Simulation summary

Experimentally, HfSiTe (P4/nmm) has a density of 8.47 g/cm³ (calculated from lattice parameters) and a = 3.67, c = 9.73 Å (diffraction). Within PBEsol, HfSiTe [P4/nmm, #129] is found to have a ρ of 8.818 g/cm^3, an average nearest-neighbor distance of 2.745 Å, a unit cell dimension a of 3.642 Å, a lattice parameter c of 9.489 Å and an average Te-site bond length (4 nearest neighbors) of 2.890 Å. Cu5Mn3 [P2/m, #10] was studied in PBEsol, where its ρ equals 8.508 g/cm^3, its average nearest-neighbor distance equals 2.502 Å, its unit cell dimension a equals 5.149 Å, its unit-cell parameter b equals 3.528 Å, its lattice parameter c equals 5.186 Å and its conventional-cell β equals 91.17 degrees. Within r2SCAN, Nb4Cu [Fmmm] is found to have a ρ of 8.606 g/cm^3, an average nearest-neighbor distance of 2.715 Å, a unit cell dimension a of 3.415 Å, a unit-cell parameter b of 4.322 Å, a lattice parameter c of 22.76 Å and an average Cu-site bond length (14 nearest neighbors) of 2.899 Å. Within PBEsol, Ir2MnZn [P4/mmm, #123] (remark: not the ground state) is found to have a ρ of 16.10 g/cm^3, an average nearest-neighbor distance of 2.579 Å, a unit cell dimension a of 2.690 Å, a lattice parameter c of 7.194 Å and an average Mn-site bond length (12 nearest neighbors) of 2.591 Å. Within PBEsol, HgPbF6 [P-3] is found to have a ρ of 5.504 g/cm^3, an average nearest-neighbor distance of 2.114 Å, a unit cell dimension a of 5.993 Å, a lattice parameter c of 15.18 Å and an average Hg-site bond length (6 nearest neighbors) of 2.176 Å. As measured, HfO2 (P21/c) has a density of 10.108 g/cm³ (monoclinic, baddeleyite type, 298 K, X-ray density) and a = 5.116, b = 5.172, c = 5.295 Å (on the paper's own axes). Within r2SCAN, monoclinic HfO2 [P21/c, #14] is found to have a ρ of 10.24 g/cm^3, an average nearest-neighbor distance of 2.066 Å, a unit cell dimension a of 5.093 Å, a unit-cell parameter b of 5.159 Å, a lattice parameter c of 5.270 Å and a conventional-cell β of 99.49 degrees. Within r2SCAN, HfS4V [I-4, #82] is found to have a ρ of 3.701 g/cm^3, an average nearest-neighbor distance of 2.245 Å, a unit cell dimension a of 5.596 Å, a lattice parameter c of 10.25 Å and an average Hf-site bond length (4 nearest neighbors) of 2.398 Å. Experimentally, O2Ti (P42/mnm) has a density of 4.24 g/cm³ (rutile) and a = 4.594 Å (rutile). Within r2SCAN, rutile (O2Ti) is found to have a ρ of 4.250 g/cm^3, an average nearest-neighbor distance of 1.948 Å, a unit cell dimension a of 4.597 Å, a lattice parameter c of 2.954 Å and an average Ti-site bond length (6 nearest neighbors) of 1.959 Å.